First-principles data

Within PBE, the (0001) face of low quartz (SiO2) (9.1 Å film) is found to have a calculated minimum direct band gap of 3.948 eV. Measurements on bulk SiO2 (P42/mnm) find an optical gap of 8.75 eV (single crystal, 290 K, optical absorption threshold).
an Al2PAs(11-20) slab in #160 (17.9 Å film) was studied in HSE06, where its calculated minimum direct band gap equals 2.163 eV.
a ZnP2O6(001) slab in #15 (9.5 Å film) was studied in PBE0@PBE, where its calculated minimum direct band gap equals 5.178 eV.
a CuPt-ordered Ga2PAs(11-20) slab (8.0 Å film) was studied in PBE, where its calculated minimum direct band gap equals 1.499 eV. Experimentally, GaP0.5As0.5 (alloy, F-43m) has a smallest direct gap of 2.04 eV (polycrystal, 1e+17 carriers per cm³, 300 K, electroreflectance).
Sc5InN6 in #12 was studied in PBE, where its calculated minimum direct band gap equals 1.242 eV.
Within HSE06@PBE, a HfSiO4(110) slab in #216 (5.8 Å film) is found to have a calculated minimum direct band gap of 6.324 eV.
a half-Heusler LiZnP(110) slab (10.2 Å film) was studied in PBE0@PBE, where its calculated minimum direct band gap equals 2.791 eV.
Within HSE06, a GeSi2(100) slab in #12 (11.7 Å film, hydrogen-capped) is found to have a calculated minimum direct band gap of 1.662 eV.
Within r2SCAN+rVV10, a free-standing 2D crystal of SnSSe in #8 (1 layer) is found to have a calculated minimum direct band gap of 1.223 eV.
Within revPBE+D3(BJ), a La2GaAlO6(100) slab in #87 (8.1 Å film) is found to have a calculated minimum direct band gap of 3.400 eV.
Within PBE0@PBE, an α-PbF2(010) slab (9.6 Å film) is found to have a calculated minimum direct band gap of 6.304 eV. When bulk PbF2 (CaF2 type, Fm-3m) is measured, the band gap is 5.0 eV (approximate).
an In3P2Sb(100) slab in #119 (4.3 Å film) was studied in HSE06, where its calculated minimum direct band gap equals 1.768 eV.
Within HSE06@PBE, Ta2O5 in #59 is found to have a calculated minimum direct band gap of 4.699 eV. When Ta2O5 (Amm2) is measured, the band gap is 4.0 eV (powder, diffuse reflectance).
a HfZrSe4(100) slab in #119 (10.5 Å film) was studied in HSE06, where its calculated minimum direct band gap equals 1.500 eV.
an alpha-NaAlO2(11-20) slab (8.6 Å film) was studied in optB86b-vdW, where its calculated minimum direct band gap equals 2.944 eV.
The (010) surface of HfO2 in P21212 (5.1 Å film) was studied in HSEsol, where its calculated minimum direct band gap equals 4.378 eV. As measured, bulk HfO2 (phase not stated) has a smallest direct gap of 5.9 eV.
Within HSE06@PBE, Sb2SSeI2 in #26 is found to have a calculated minimum direct band gap of 2.032 eV.
a Ga3P2As(11-20) slab in #156 (7.8 Å film) was studied in HSE06@PBE, where its calculated minimum direct band gap equals 2.231 eV.
Within PBEsol, an In3Ga2P2As3(11-20) slab in #160 (8.2 Å film) is found to have a calculated minimum direct band gap of 1.159 eV.
CdS in #194 was studied in WC, where its calculated minimum direct band gap equals 0.426 eV. In experiments on CdS (wurtzite, P63mc), the band gap is 2.42 eV (at Γ).
Within HSE06@PBE, a ZnSiN2(11-20) slab in #156 (7.6 Å film) is found to have a calculated minimum direct band gap of 2.533 eV.
In4GaP5 in R3m was studied in PBE+D3(BJ), where its calculated minimum direct band gap equals 0.348 eV. When Ga0.2In0.8P (alloy, F-43m) is measured, the band gap is 1.54 eV (single crystal, 300 K, direct, absorption).
The (101) surface of NaGaTe2 in I4/mcm (10.4 Å film) was studied in HSE06@PBE, where its calculated minimum direct band gap equals 1.709 eV.
Within PBE+D3, the (11-20) surface of MgZnTe2 in P3m1 (4.4 Å film) is found to have a calculated minimum direct band gap of 3.059 eV.